{"compound": "HfSiO4", "space_group": "P-4m2", "method": "PBE", "remark": "doubtful", "nearest-neighbor distance averaged over all atoms [Å]": 1.893, "c-axis lattice parameter [Å]": 5.590, "average Si-site bond length (4 nearest neighbors) [Å]": 1.829}
{"compound": "CuBiO2", "space_group": "Immm", "system": "-2.25% biaxial strain in the (010) plane", "method": "LAK", "electron band mass [m_e]": 0.41}
{"compound": "GaAlAsSb", "space_group": "R3m", "method": "PET-OMat-S (machine-learned potential)", "remark": "without LO-TO splitting", "maximum zone-center phonon frequency (no LO-TO splitting) [1/cm]": 345}
{"compound": "ordered W0.5Mo0.5O3", "space_group": "P2_1/m", "method": "rVV10", "E_form [eV atom⁻¹]": -2.17}
{"compound": "Cd3SiO5", "space_group": "P4/nmm", "method": "RPBE", "remark": "doubtful: it includes the strain energy of another functional's geometry", "E_form [eV atom⁻¹]": -1.48}
{"compound": "Hf2P3I3", "space_group": "Pm", "method": "RPBE", "density of states within about 0.2 eV of the Fermi energy [states/eV per atom]": 0.177}
{"compound": "HfGeTi2O8", "space_group": "Pmm2", "system": "-1% biaxial strain in the (001) plane", "method": "r2SCAN+rVV10", "remark": "doubtful", "c-axis lattice parameter [Å]": 11.63}
{"compound": "TiAl2", "space_group": "Cmmm", "system": "-1.2% biaxial strain in the (001) plane", "experiment": "unstrained TiAl2 (Cmmm): volume 16.09 Å³/atom (diffraction)", "method": "r2SCAN", "atomic volume [Å^3/atom]": 15.5}
{"compound": "Mn3TeO6", "space_group": "R-3", "system": "-0.5% uniaxial strain along [11-20]", "experiment": "unstrained Mn3TeO6 (R-3): volume 12.11 Å³/atom (293 K, diffraction)", "method": "PBEsol", "atomic volume [Å^3/atom]": 12.0}
{"compound": "Eu2CoC4", "space_group": "Ibam", "method": "PBE+U", "atomic volume [Å^3/atom]": 15.5}
{"compound": "NbCrAlC", "space_group": "P6_3mc", "method": "r2SCAN", "density of states within about 0.2 eV of the Fermi energy [states/eV per atom]": 0.502}
{"compound": "Zr2SiN4", "space_group": "Imma", "method": "PET-OMat-S (machine-learned potential)", "softest optical mode frequency at q = 0 (negative if unstable) [1/cm]": -220.6}
{"compound": "K5AgSe3", "space_group": "P-62m", "system": "+1.5% biaxial strain in the (0001) plane, other dimensions held", "method": "HSE06@PBE", "computed minimum vertical band gap [eV]": 1.927}
{"compound": "CoNi2Cu2", "space_group": "R3m", "method": "LDA", "magnetic moment [Bohr magnetons per atom]": 0.41}
{"compound": "CoFe", "space_group": "R-3m", "experiment": "Fe0.5Co0.5 (B2, Pm-3m): ordered moment 3 μB (for Fe, ordered alloy, approximate value, polarised neutron diffraction)", "method": "LDA", "density of states within about 0.2 eV of the Fermi energy [states/eV per atom]": 1.522, "mean carrier speed at the Fermi energy [10⁵ m/s]": 2.653, "spin polarisation in the vicinity of the Fermi level [%]": -6.92, "max. atomic spin moment m_s [μ_B]": 2.079}
{"compound": "Si6GeSn5", "space_group": "Cm", "method": "LDA", "Debye temperature derived from elastic moduli [K]": 310.0}
{"compound": "Mg6SnO7", "space_group": "R-3m", "method": "WC", "hole effective mass (harmonic mean over directions) [m_e]": 1.448}
{"compound": "InSnTe2", "space_group": "P4/mmm", "system": "-0.5% biaxial strain in the (001) plane", "method": "r2SCAN", "softest optical mode frequency at q = 0 (negative if unstable) [1/cm]": 33.47}
{"compound": "PbMgS2", "space_group": "P-6m2", "method": "rev-vdW-DF2", "E_form [eV atom⁻¹]": -0.82}
{"compound": "MgZnGa4O8", "space_group": "F-43m", "experiment": "Zn0.5Mg0.5Ga2O4 (alloy, spinel, Fd-3m): optical gap 4.75 eV (single crystal, 298 K, direct, from α² extrapolation, optical absorption)", "method": "PW91", "computed minimum vertical band gap [eV]": 3.034}
{"compound": "Zr4CrC2N3", "space_group": "I4/mmm", "method": "SevenNet-0 (machine-learned potential)", "polycrystalline shear modulus in the Voigt-Reuss-Hill approximation [GPa]": 110.0, "VRH Young's modulus [GPa]": 282.4, "second-order elastic constant C11 [GPa]": 347.6, "second-order elastic constant C12 [GPa]": 173.2, "second-order elastic constant C13 [GPa]": 121.3, "second-order elastic constant C33 [GPa]": 430.7}
{"compound": "ordered CdSe0.25Te0.75", "space_group": "Cm", "system": "+1.2% biaxial strain in the (100) plane", "method": "r2SCAN", "cell length a [Å]": 16.81, "unit-cell edge length b [Å]": 4.620, "c-axis lattice parameter [Å]": 7.983, "ρ_calc [g/cc]": 5.546, "nearest-neighbor distance averaged over all atoms [Å]": 2.765, "minimum first-shell coordination distance d_min of Te [Å]": 2.820}
{"compound": "YTi2S4I", "space_group": "P4/mmm", "method": "PBEsol+SOC", "density of states within about 0.2 eV of the Fermi energy [states/eV per atom]": 0.487}
{"compound": "W2MoSi6", "space_group": "C222", "system": "-3.6% biaxial strain in the (010) plane, other dimensions held", "method": "LDA", "softest optical mode frequency at q = 0 (negative if unstable) [1/cm]": 169.3}